Co₂Cu₄Al₉ in P3̄m1
functional: DFT (r2SCAN)
density of states N(E) averaged over approximately EF ± 0.4 eV: 0.223 states/eV per atom

ScZrTaO₆ in P4₂nm, +2.25% [001]/[110] shear strain
functional: DFT (r2SCAN)
orientationally averaged effective hole mass (harmonic average): 2.035 m₀
energy difference ΔE with respect to the unstrained lattice: 1.894 meV per atom
shearing stress (τ): 2.217 GPa

BI3 in P63/m, at 4 GPa
functional: rev-vdW-DF2
computed band gap: 2.03 eV

W₂Mo₂S₅Te₃ in P3m1, uniaxially strained by -2.4% along [112̄0], zero transverse strain
functional: rev-vdW-DF2
energy difference ΔE with respect to the unstrained lattice: 7.797 meV per atom
σ (uniaxial, tension positive): -5.115 GPa

B2 CoFe in Pm3̄m, +4.5% (110) biaxial strain
functional: DFT (PBEsol)
mean atomic volume: 11.6 Å³ per atom
lab value: unstrained CoFe (Pm-3m): volume = 11.66 Å³/atom (diffraction)

CuInSe₂ in C2/m, P2/m chemical order, 50% hetero-pairs
functional: RPA@r²SCAN
remark: doubtful: it includes the strain energy of another functional's geometry
energy relative to the ordered R3̄m structure: 8.458 meV per atom

BiAs₇Te₁₂ in Pm
functional: r²SCAN+D3(BJ)+SOC
remark: doubtful: it includes the strain energy of another functional's geometry
formation energy per atom: 0.03 eV/atom

LaLuO₃ in P3m1
functional: PET-OMat-S (machine-learned potential)
mean atomic volume: 14.7 Å³ per atom

post-perovskite MgSiO₃
functional: DFT (LDA)
computed band gap: 5.18 eV
lab value: MgSiO3 (enstatite, Pbca): band gap = 8.8 eV (300 K, normal-incidence specular reflectance)

Cu4In3Bi in Cm
functional: hybrid DFT (HSE06)
density of states N(E) averaged over approximately EF ± 0.4 eV: 0.288 states/eV per atom

MgZnBiSbN4 in Pc, +1% biaxial strain in the (001) plane
functional: DSH
computed Eg^dir: 2.364 eV
median optical transition energy: 5.552 eV

MgZn₆S₇ in R3m
functional: DFT (r2SCAN)
orientationally averaged effective hole mass (harmonic average): 0.561 m₀

A15 Zr₃Au, -1.5% (111) biaxial strain
functional: PET-OMat-S (machine-learned potential)
mean atomic volume: 20.9 Å³ per atom
lab value: unstrained Zr3Au (Pm-3n): volume = 20.64 Å³/atom (diffraction)

CuScSeTe in R3m, -3% axial strain in the [112̄0] direction
functional: B3PW91
computed Eg^dir: 1.800 eV

Sc₂Al₃P₃S₃ in Pmm2
functional: DFT (PBEsol)
computed Eg^dir: 1.929 eV

Cd3Sn3S4Se2 in C2/m
functional: DFT (PBEsol)
mean atomic volume: 22.7 Å³ per atom

Ba₂Nb₅O₉ in P4/mmm, (001) biaxial strain, ε∥ = +3%, ε⊥ = 0
functional: PET-OMat-S (machine-learned potential)
energy difference ΔE with respect to the unstrained lattice: 31.36 meV per atom
average in-plane stress (tensile positive): 11.19 GPa

HfZr3Mo2Si4 in Amm2, -2% biaxial strain in the (001) plane
functional: PET-OMAD-S (machine-learned potential)
energy difference ΔE with respect to the unstrained lattice: 12.72 meV per atom
average in-plane stress (tensile positive): -6.391 GPa

MgLu₂SiO₆ in R3̄
functional: hybrid DFT (HSE06)
electron band mass: 0.40 m₀

MnCl₂ in Cmc2₁
functional: DFT (LDA)
net magnetic moment μ: 0.00 Bohr magnetons per atom

ZnSiO₃ in Cmcm
functional: SevenNet-l3i5 (machine-learned potential)
mean atomic volume: 8.7 Å³ per atom
lab value: ZnSiO3 (C2/c): volume = 11.05 Å³/atom (diffraction)

BaNi2Si in R3m
functional: DFT (PBEsol)
formation energy per atom: -0.38 eV/atom

Ni₆BBi₂ in Fm3̄m, -1% axial strain in the [110] direction
functional: PET-OMAD-S (machine-learned potential)
mean atomic volume: 12.8 Å³ per atom

C26H26S2 in P-1, at 2 GPa
functional: mTASK
computed Eg^dir: 2.933 eV

Rh₂MnIn in P4/mmm
functional: DFT (PBEsol)
mean atomic volume: 14.8 Å³ per atom

NbSnSe₄, 2D form, biaxially strained in plane by +2%
functional: r²SCAN+SOC
density of states N(E) averaged over approximately EF ± 0.2 eV: 0.476 states/eV per atom

Zr₄HfAlN₆ in C2/m, -0.5% (001) biaxial strain
functional: DFT (r2SCAN)
density of states N(E) averaged over approximately EF ± 0.4 eV: 0.255 states/eV per atom
energy difference ΔE with respect to the unstrained lattice: 0.825 meV per atom
average in-plane stress (tensile positive): -2.013 GPa

Fe₇InN₂ in Fm3̄m
functional: hybrid DFT (HSE06)
computed band gap: 0.00 eV

fcc Rn, face-centered cubic starting structure
functional: r²SCAN+D3(BJ)
Voigt-Reuss-Hill Poisson ratio ν_VRH: 0.250

C14H10Cl4FeO2S7 in P-1
functional: r²SCAN+rVV10
computed band gap: 0.47 eV

C3H12BN in R3m
functional: PBEsol+D3(BJ)
computed band gap: 6.43 eV

BiAlPAs in Pmm2
functional: DFT (LDA)
density of states N(E) averaged over approximately EF ± 0.2 eV: 0.273 states/eV per atom